Calculations on a neutral vacant Zr site (Va_{Zr}) in Ge7 In1 Zr4 (I-4m2) (μ_Zr at the Zr-rich limit) with r2SCAN meta-GGA yield a ΔEf of 3.0 eV. Calculations on pseudobrookite CoTi2O5 with HSE06 hybrid DFT yield a calculated smallest valence-to-conduction band separation at the same k-point of 3.27 eV, a mass density of 4.29 g cm⁻³ and an energy relative to competing phases of -12 meV/atom. Calculations on Al1 N1 Ti2 (P6_3/mmc) with r2SCAN meta-GGA yield a mass density of 4.35 g cm⁻³, an energy relative to competing phases of -30 meV/atom, a cohesive energy per atom of 5.73 eV/atom and a density of states at the Fermi energy of 0.46 per eV per atom. Measurements on Al1 N1 Ti2 (P63/mmc) find a density of 4.29 g/cm³ (hexagonal H phase, calculated from lattice parameters). With r2SCAN meta-GGA, we obtain for cubic BaSnO3 a K0 of 159 GPa. Experimentally, BaSnO3 (Pm-3m) has a bulk modulus of 176 GPa (cubic perovskite, powder, 300 K, high-pressure synchrotron x-ray diffraction). With r2SCAN+rVV10, we obtain for Mg1 Na6 O4(11-20) (P6_3mc) a surface energy σ of 0.7 J m-2. Calculations on As2 Ca3 Ni6 Sb4 (Immm) with r2SCAN meta-GGA yield a total magnetic moment per atom of 0.0 μB/atom. Calculations on Be2 Mn1 Rh1 (Fm-3m) with r2SCAN meta-GGA yield a volume per atom of 11 Å³ per atom. Calculations on scheelite GdVO4 with r2SCAN meta-GGA yield a highest magnetic moment on any atom of 6.89 μ_B, a magnetization of 0.00 T and an energetic preference for ferromagnetism over the lowest-lying alternative ordering of -1 meV per magnetic atom. With r2SCAN meta-GGA, we obtain for Ta2Mn3Ge (P63/mmc) a formation energy per atom of -0.2 eV/atom. Calculations on As1 In1 Te3 (P2_1/m) with r2SCAN meta-GGA yield a calculated VBM–CBM gap of 0.0 eV. Calculations on Al2 O6 Sr3(10-11) (R-3) with r2SCAN meta-GGA yield a surface energy σ of 1.1 J m-2. Calculations on Li2Ni3Sb2 (R3m) with r2SCAN+rVV10 yield a lowest antisite pair formation energy of 0.23 eV. Calculations on Tl on Mg's site in MgHg2S3 (Imm2) with the study of a defect (r2SCAN+rVV10, against HSE06's band edges) yield an E_form (mid-gap Fermi level, growth conditions favoring the defect) of -0.21 eV and an E_form (lowest-energy defect site, midgap EF, growth conditions favouring the defect) of -0.21 eV. Calculations on a neutral vacant N site (Va_{N}) in Ag1 La3 N1 (Cmcm) (μ_N at the N-rich limit) with r2SCAN meta-GGA yield a ΔEf of 2.9 eV. Calculations on a Cd-on-Al substitution (Cd_{Al}) in Al2 Ge1 Te1 (I-42d) with r2SCAN+rVV10, against HSE06's band edges yield an acceptor energy level EA measured from the top of the valence band of 0.52 eV and a deepest defect transition level, from the nearer of the VBM and CBM of 0.52 eV. Calculations on Hf1 P2 Pd7 (I4/mmm) with r2SCAN meta-GGA yield a volume per atom of 15 Å³ per atom. Calculations on Ag1 Hg2 In1 Te4(001) (I-42m) with r2SCAN+rVV10 yield a VBM depth below vacuum of 5.3 eV. Calculations on In1 N3 Y4 (P6_3/mmc) with r2SCAN meta-GGA yield a γ (most stable face and termination) of 1.34 J m-2 and a Φ (lowest-energy face, lowest-energy termination) of 4.39 eV. With r2SCAN meta-GGA, we obtain for double perovskite Ba2YSbO6 a splitting between the lowest and next conduction bands at the conduction band minimum of 0.51 eV, a minimum energy spacing between the highest and second-highest valence bands near the band edge of 0.00 eV, an effective hole mass mh* along the direction of smallest mass of 2.19 m₀, a highest hole effective mass in any crystal direction of 2.19 m₀, a depth of the highest opposite-spin valence state below the valence band maximum of 0.00 eV and a splitting between the top two valence bands at the VBM of 0.00 eV. With r2SCAN meta-GGA, we obtain for C15 HfFe2 (Fd-3m) a highest magnetic moment on any atom of 2.45 μ_B, a magnetization of 0.99 T, a Fermi-level spin polarization magnitude of 3 % and an energetic preference for ferromagnetism over the lowest-lying alternative ordering of 173 meV per magnetic atom. Experimentally, HfFe2 (Fd-3m) has a saturation moment per atom of 0.973 μB (MgCu2 type). With r2SCAN, against HSE06's band edges, we obtain for a Ni interstitial defect (Ni_{i}) in O12 Ti3 W2 (Pbcn) a donor depth below Ec of 0.19 eV and a deepest defect transition level, from the nearer of the VBM and CBM of 1.30 eV. Calculations on the (131) surface of ErNiSi3 (Cmmm) with r2SCAN meta-GGA yield a r²SCAN adsorption energy E_ads of molecularly adsorbed CH4 of -0.22 eV. Calculations on a S interstitial defect (S_{i}) in B2 Pt13 (P-1) with r2SCAN meta-GGA (remark: with the framework broken) yield an E_bind (single S interstitial) of -0.92 eV. With r2SCAN meta-GGA, we obtain for Au5 Cd1 Ce1 (I-4m2) (remark: the magnetic order is undecided) a total magnetic moment per atom of 0.2 μB/atom. Calculations on interstitial H in Ta3Si (P42/n) with r2SCAN meta-GGA yield an E_bind (single H interstitial) of 0.41 eV, an effective volume of one added hydrogen atom of 2.2 Å^3 and a change in total magnetization of the cell upon insertion of one H atom of 0.00 μ_B. Calculations on ordered Mg0.9375Zn0.0625S (Im-3m) with r2SCANh yield a volume per atom of 17 Å³ per atom. Calculations on Co1 Sn1 U1 (P-62m) with r2SCAN meta-GGA yield a particle elongation (Gibbs–Wulff construction) of 1. With r2SCAN meta-GGA, we obtain for As2 Cr1 Ti1 (P-3m1) a formation energy per atom of -0.7 eV/atom. With r2SCAN+rVV10, we obtain for the (100) surface of MgTa2O6 (P42/mnm) a surface energy σ of 1.5 J m-2. Calculations on sinhalite (MgAlBO4) with HSE06 with spin-orbit coupling where it matters, over all directions yield an electron effective mass of 0.47 m₀. With a search for surface states (r2SCAN), we obtain for Be1 Ga2 S4 (I-42m) a calculated in-gap extent of unoccupied surface states below the bulk CBM of 0.00 eV, a calculated extension of filled surface states into the gap from the valence band edge of 0.18 eV and a calculated total extent of surface states into the band gap of 0.18 eV. Calculations on Mg2 Zr1(001) (I4/mmm) with r2SCAN meta-GGA yield an E_vac − EF of 3.1 eV.